Simulation summary

## Ag1 Co1 La2 in P21/m
DFT-PBEsol results
density of states within about 0.2 eV of the Fermi level: 0.751 states/eV per atom

## Sn3Ti3CoSeS in P-6
SG4 results
density of states within about 0.2 eV of the Fermi level: 0.920 states/eV per atom

## Cd3 Ge1 O4 in P1
HSE06+BSE results
median energy of the optical transitions: 4.465 eV

## Cu2SO3 in P21/c
mBJ results
median energy of the optical transitions: 7.331 eV

## Cd8 Cu3 Ir1 in Pm-3m
DFT-HSE06 results
bulk modulus: 60 GPa

## C2 Ga1 In1 La2 O2 in P3m1
DFT-r2SCAN results
bulk modulus: 125 GPa

## Li8Cu in I4/mmm, +2% biaxial strain in the (100) plane, other dimensions held
DFT-r2SCAN results
mean distance to the nearest neighbour: 2.773 Å
shortest distance from Cu to its first shell of neighbours: 2.806 Å

## F4 H2 In1 K3 in C2/m
DFT-HSE06 results
density: 2.792 g/cm³
mean distance to the nearest neighbour: 2.209 Å
lattice constant a: 10.45 Å
lattice constant b: 6.601 Å
lattice constant c: 6.515 Å
β of the conventional cell: 124.8 °

## SmCo2P2 in I4/mmm
DFT-PBEsol results
net magnetic moment: 1.35 μB/atom

## Ta3As4 in I4/mmm
MACE-MPA-0 (machine-learned potential) results
bulk modulus: 163 GPa

## Ag1 C2 Ge1 Mo4 in P-6m2
MACE-MPA-0 (machine-learned potential) results
elastic constant C44: 72.50 GPa
Poisson's ratio (Hill average): 0.334
longitudinal speed of sound in a polycrystal: 5.368 km/s
transverse speed of sound in a polycrystal: 2.683 km/s
elastic Debye temperature: 377.2 K

## Ga1 Pd1 Ta6 in Pm-3
LAK results
remark: doubtful: it includes the strain energy of another functional's geometry
formation energy: -0.09 eV/atom

## Co4 Mo1 Rh2 W1 in Amm2
vdW-DF-cx results
net magnetic moment: 0.15 μB/atom

## stannite Cu2CdGeSe4
DFT-HSE06 results
lattice constant a: 5.794 Å
lattice constant c: 11.16 Å
density: 5.568 g/cm³
mean distance to the nearest neighbour: 2.435 Å
shortest distance from Cd to its first shell of neighbours: 2.670 Å
longest distance from Cd to its first shell of neighbours: 2.670 Å
experimental value: a = 5.748, c = 11.053 Å (tetragonal stannite, diffraction), density = 5.45 g/cm³ (α, stannite type)

## Cd1 Mg4 Se8 Zn3 in C2, +4.5% [001] uniaxial strain
DFT-r2SCAN results
mean electron effective mass: 0.17 m_e

## AuSnP in C2
DFT-r2SCAN results
density: 8.298 g/cm³
mean distance to the nearest neighbour: 2.405 Å
lattice constant a: 7.596 Å
lattice constant b: 6.360 Å
lattice constant c: 6.486 Å
β of the conventional cell: 117.7 °